Simulation summary

## HgAgCr4Se8 (F-43m)
TPSS results
density of states N(E) averaged over approximately EF ± 0.4 eV: 0.314 states/eV per atom
spin polarisation in the vicinity of the Fermi level: 59.73 %
largest local spin magnetic moment μ_spin: 2.993 Bohr magnetons

## Pd2PTe3 (P-3m1)
TM results
density of states N(E) averaged over approximately EF ± 0.4 eV: 0.409 states/eV per atom

## FePt5 (Cmmm), no spin
r²SCAN results
density of states N(E) averaged over approximately EF ± 0.4 eV: 1.659 states/eV per atom

## Rh2Cr (Pnma)
LDA results
density of states N(E) averaged over approximately EF ± 0.4 eV: 0.921 states/eV per atom

## Mn2ScB6 (Immm), NSP calculation
r²SCAN results
density of states N(E) averaged over approximately EF ± 0.4 eV: 0.456 states/eV per atom
energy relative to the FM-initialized state: 134.8 meV per Mn atom

## Ag3Ba2YO6 (P4/mmm), pressurized to 12 GPa
optB88-vdW results
density of states N(E) averaged over approximately EF ± 0.4 eV: 0.101 states/eV per atom

## PdCoPt6Fe8 (P-1), pressurized to 20 GPa
r²SCAN results
density of states N(E) averaged over approximately EF ± 0.4 eV: 0.502 states/eV per atom
spin polarisation in the vicinity of the Fermi level: -50.12 %
largest local spin magnetic moment μ_spin: 3.225 Bohr magnetons

## PuGe2 (C2/c), uniaxial strain ε = +0.75% along [001]
r²SCAN results
density of states N(E) averaged over approximately EF ± 0.4 eV: 1.004 states/eV per atom
largest local spin magnetic moment μ_spin: 5.079 Bohr magnetons
strain energy: 0.260 meV per atom
σ (uniaxial, tension positive): 0.475 GPa

## NbMoAs4 (P2/m), +0.75% shear strain between [010] and [001]
HSE results
density of states N(E) averaged over approximately EF ± 0.4 eV: 0.239 states/eV per atom
strain energy: 0.368 meV per atom
shearing stress: 0.924 GPa

## Al3Cu8CoTi4 (P4/mmm), (001) in-plane biaxial strain of -1.6%
r²SCAN results
density of states N(E) averaged over approximately EF ± 0.4 eV: 0.556 states/eV per atom
spin polarisation in the vicinity of the Fermi level: 0.29 %
largest local spin magnetic moment μ_spin: 1.813 Bohr magnetons

## Ga5Mn2 (P4/mbm), (110) in-plane biaxial strain of +2.4%
HSE results
density of states N(E) averaged over approximately EF ± 0.4 eV: 0.336 states/eV per atom
spin polarisation in the vicinity of the Fermi level: -11.49 %
largest local spin magnetic moment μ_spin: 3.744 Bohr magnetons
lab value: unstrained Ga5Mn2 (P4/mbm): ordered moment 1.777 μB (for Mn, neutron diffraction)

## SnCuAgTe3 (P2_1/m), uniaxial strain ε = -1.6% along [100]
r²SCAN results
density of states N(E) averaged over approximately EF ± 0.4 eV: 0.440 states/eV per atom
strain energy: 1.349 meV per atom
σ (uniaxial, tension positive): -0.955 GPa